DFT results

1. Al2Ga2InAs5 [Cm, No. 8]: r²SCAN atomic volume 23.8 Å³/atom
2. Pb3Ru2O7 [I4/mmm]: SevenNet-0 (machine-learned potential) atomic volume 13.9 Å³/atom
3. 8H-ZnS, -0.8% equibiaxial strain in (0001): GGA-PBE atomic volume 20.0 Å³/atom; vs experimental value: unstrained ZnS (8-layer polytype, P63mc): volume 19.71 Å³/atom (diffraction)
4. SnZrPb2O6 [P4/mmm, No. 123]: MACE-MPA-0 (machine-learned potential) atomic volume 14.4 Å³/atom
5. NbTaAl2O8 [Immm, No. 71]: MACE-MPA-0 (machine-learned potential) atomic volume 10.7 Å³/atom
6. AuPdLi2 [Fm-3m, No. 225]: r²SCAN atomic volume 13.8 Å³/atom
7. ordered Ga0.5In0.5As [F-43m, No. 216]: GGA-PBEsol atomic volume 25.5 Å³/atom
8. SrBaAs4O12 [P2/m, No. 10]: GGA-PBEsol atomic volume 13.2 Å³/atom
9. ordered Ge0.5Si0.5O2 [P21, No. 4]: GGA-PBEsol atomic volume 14.7 Å³/atom
10. ZrHfSrEuO6 [F-43m, No. 216], at 2 GPa: MACE-MPA-0+D3(BJ) (machine-learned potential) atomic volume 14.1 Å³/atom
11. rutile SnO2 [P42/mnm], +1% biaxial strain in the (001) plane: GGA-PBEsol atomic volume 12.4 Å³/atom; vs experimental value: unstrained SnO2 (P42/mnm): volume 11.97 Å³/atom (diffraction)
12. SnMn3 [P63/mmc, No. 194]: GGA-PBEsol atomic volume 13.2 Å³/atom
13. CsCl-type OsHf: GGA-PBEsol atomic volume 16.7 Å³/atom; vs experimental value: volume 16.99 Å³/atom (diffraction)
14. W7Ta [C2/m, No. 12], -0.75% equibiaxial strain in (001): GGA-PBE atomic volume 16.1 Å³/atom
15. SnTiBa2O6 [P4/mmm, No. 123], -1.5% equibiaxial strain in (110): PET-OMAD-S (machine-learned potential) atomic volume 13.0 Å³/atom
16. HgSn3 [P63/mmc]: GGA-PBEsol atomic volume 25.5 Å³/atom
17. ZrCl3 [P63/mcm, No. 193], -1% equibiaxial strain in (11-20): PBE+D3(BJ) atomic volume 25.7 Å³/atom; vs experimental value: unstrained ZrCl3 (C2/m): volume 40.84 Å³/atom (diffraction)
18. AsGaS2Te [Imm2, No. 44]: r²SCAN atomic volume 27.7 Å³/atom
19. Mg7ZnO8 [P2/m], at 4.5 GPa: PBE+D3(BJ) atomic volume 9.3 Å³/atom
20. ScTlIn2Br6 [Fm-3m, No. 225], at 8 GPa: GGA-PBE atomic volume 30.2 Å³/atom
21. Pb2HfTiO6 [Pmm2]: MACE-MPA-0 (machine-learned potential) atomic volume 14.0 Å³/atom
22. Ti3SiO8 [Cmmm, No. 65]: GGA-PBE atomic volume 10.0 Å³/atom
23. MnS [Cmc21, No. 36], uniaxial strain ∥ [001]: -0.5%: SevenNet-0 (machine-learned potential) (remark: doubtful) atomic volume 22.5 Å³/atom; vs experimental value: unstrained MnS (F-43m): volume 21.95 Å³/atom (diffraction)
24. GeTi3O8 [R3m, No. 160]: GGA-PBEsol atomic volume 23.4 Å³/atom
25. ordered Ta0.5Nb0.5C [P-6, No. 174], +1.5% equibiaxial strain in (0001): SevenNet-0 (machine-learned potential) atomic volume 12.5 Å³/atom
26. YbMg2SbBi [P3m1, No. 156]: SCAN atomic volume 28.4 Å³/atom
27. wurtzite InSb: r²SCAN atomic volume 35.2 Å³/atom; vs experimental value: InSb (F-43m): volume 34.12 Å³/atom (diffraction)
28. NbSiC2 [P3m1], -0.75% uniaxial strain along [1-100]: GGA-PBEsol atomic volume 12.0 Å³/atom
29. ordered In1.5Ga0.5O3 [R3, No. 146], -1% equibiaxial strain in (0001): GGA-PBEsol atomic volume 11.8 Å³/atom
30. LiScS2 [P3m1], -1% biaxial strain in the (0001) plane: PBE+D3(BJ) atomic volume 20.1 Å³/atom
31. Nb2HfCN2 [P3m1, No. 156]: r²SCAN atomic volume 11.2 Å³/atom
32. alpha-NaH2N [Fddd], +4.5% uniaxial strain along [001]: PBEsol+D3(BJ) (remark: doubtful: it relaxed to a cell whose proportions differ from the given one's by over 8%) atomic volume 10.3 Å³/atom; vs experimental value: unstrained NaH2N (Fddd): volume 11.79 Å³/atom (diffraction)